Simulation summary

tetragonal Ta2NiO6 (P42/mnm), substitutional rhenium on the nickel site (Re_Ni), 1 of 4 replaced | B3LYP (remark: doubtful) | calculated widest gap near the Fermi level: 1.592 eV
tetragonal NiCo4 (I4/m), (1 1 0) surface plane, 11.6 Å thick | DFT-PBEsol | work function: 4.40 eV
HfZr2S4Se2 (P-3m1), Br substituting for Se, 1 in 8 | HSE06+D3(BJ) (remark: doubtful) | calculated widest gap near the Fermi level: 1.075 eV | net spin moment of the cell: 0.500 μB | largest spin moment on one atom: 0.079 μB
LuNiIn2 (Cmcm) | MACE-MPA-0 (machine-learned potential) | shear modulus (Hill average): 30.37 GPa | Young's modulus (Hill average): 80.59 GPa | highest zone-centre vibration of the computed cell: 177.9 cm⁻¹ | Poisson's ratio (Hill average): 0.327 | longitudinal speed of sound in a polycrystal: 3.515 km/s | transverse speed of sound in a polycrystal: 1.782 km/s
double perovskite YBa2SbO6, substitutional tin on the antimony site (Sn_Sb), 1 of 4 replaced | DFT-PBEsol | substitution energy: 1.82 eV
Fe4Al3B2 (P4/mmm) | BEEF-vdW | density of states within about 0.4 eV of the Fermi level: 0.520 states/eV per atom
tetragonal Ag2BaF8 (I422), substitutional zinc on the silver site (Zn_Ag), 1 of 6 replaced | DFT-HSE06 | calculated widest gap near the Fermi level: 2.099 eV | calculated gap between filled and empty levels: 2.099 eV | net spin moment of the cell: 1 μB | largest spin moment on one atom: 0.301 μB
trigonal TiHfSSe3 (P3m1) | mBEEF | density of states within about 0.4 eV of the Fermi level: 0.231 states/eV per atom
cubic CoFeTaTi (F-43m) | PBEsol+SOC | density of states within about 0.2 eV of the Fermi level: 0.848 states/eV per atom | largest spin moment on one atom: 1.048 μB | largest orbital moment on one atom, in size: 0.061 μB
Sr2CaMg3 (P4/mmm), (110) surface, 8.6 Å film | r2SCAN+rVV10 | work function: 3.04 eV
Zn3Al2Se6 (R3) | DFT-PBEsol | calculated widest gap near the Fermi level: 1.772 eV | calculated gap between filled and empty levels: 1.772 eV
monoclinic Cu2ScO4 (C2/c), substitutional lutetium on the scandium site (Lu_Sc), 1 of 4 replaced | HISS (remark: doubtful: the cell isn't fully relaxed) | net spin moment of the cell: 4 μB | largest spin moment on one atom: 0.739 μB
cubic AlPd4 (P213), (0 0 1) surface plane, 9.9 Å thick | DFT-PBEsol | work function: 4.73 eV
tetragonal In5AuSc (P4/mmm), neutral scandium antisite on the indium site (Sc_In) (12-fold site), relative to the pure elements, supercell of 28 atoms | DFT-HSE06 (remark: doubtful: it includes the strain energy of another functional's geometry) | formation energy: -1.28 eV
monoclinic Mo4V (C2/m), (1 0 0) surface plane, 12.6 Å thick | r2SCAN+SOC | work function: 4.08 eV
hexagonal perovskite Ru2Ba3NaO9, substitutional iridium on the ruthenium site (Ir_Ru), 1 of 4 replaced | DFT-HSE06 (remark: not the ground state; doubtful) | calculated widest gap near the Fermi level: 0.829 eV | calculated gap between filled and empty levels: 0.627 eV | net spin moment of the cell: 5 μB | largest spin moment on one atom: 1.964 μB
CaF2-type Al2Pt, substitutional tin on the platinum site (Sn_Pt), 1 of 16 replaced | GAM | density of states within about 0.4 eV of the Fermi level: 0.359 states/eV per atom
triclinic Mn2MgP2O8F2 (P1), neutral phosphorus vacancy defect (Vac_P) (site 2 of 2), relative to the pure elements, supercell of 30 atoms | DFT-r2SCAN (remark: doubtful: the cell isn't fully relaxed) | formation energy: 10.94 eV
Ca2Ni2GaC (Immm), neutral Ca interstitial, 24-atom cell | DFT-r2SCAN | density of states within about 0.4 eV of the Fermi level: 0.419 states/eV per atom
tetragonal Al4CuCoRu2 (P4mm), (1 1 0) surface plane, 8.4 Å thick | DFT-PBEsol | net magnetic moment: 0.00 μB per atom
rhombohedral BiAlMg2O6 (R3), neutral magnesium vacancy defect (Vac_Mg) (site 2 of 2), 40-atom simulation cell | mBEEF | calculated widest gap near the Fermi level: 1.346 eV | calculated gap between filled and empty levels: 0.000 eV
tetragonal RhFeBaAs2 (I-4m2) | MS-B86bl | density of states within about 0.4 eV of the Fermi level: 0.505 states/eV per atom
orthorhombic PtPd7Co (Imm2) | DFT-r2SCAN | density of states within about 0.4 eV of the Fermi level: 1.005 states/eV per atom | spin polarisation near the Fermi level: -30.32 % | largest spin moment on one atom: 2.322 μB
tetragonal AlGaPt2Sr (I-4m2) | DFT-r2SCAN | density of states within about 0.4 eV of the Fermi level: 0.432 states/eV per atom
hexagonal HfN (P63/mmc) | DFT-r2SCAN | volume: 11.6 Å³ per atom [experiment: HfN (Fm-3m): volume 11.53 Å³/atom (diffraction)]
tetragonal Ge2TeSe (P4/mmm) | r2SCAN+rVV10 | shear modulus (Hill average): 48.63 GPa | Young's modulus (Hill average): 114.4 GPa | Poisson's ratio (Hill average): 0.176
monoclinic ZrIn2Cl6 (C2/m), (0 0 1) surface plane, 5.7 Å thick | DFT-PBEsol | ionization potential: 6.64 eV
orthorhombic Ga4N2PAs (Amm2) | DFT-HSE06 | calculated gap between filled and empty levels: 0.044 eV
hexagonal CmCl3 (P63/m), (0001) surface plane, 4.1 Å thick | HISS | ionization potential: 9.44 eV
tetragonal Ni4Pt4Mg (I4/mmm) | DFT-r2SCAN (remark: doubtful) | formation energy: -0.22 eV per atom
triclinic Sn2Hg3Rb2S8 (P-1) | HISS+SOC | mean electron effective mass: 0.34 electron masses
tetragonal CoTa2 (I4/mcm), substitutional indium on the tantalum site (In_Ta), 1 of 16 replaced | DFT-PBEsol | density of states within about 0.4 eV of the Fermi level: 0.939 states/eV per atom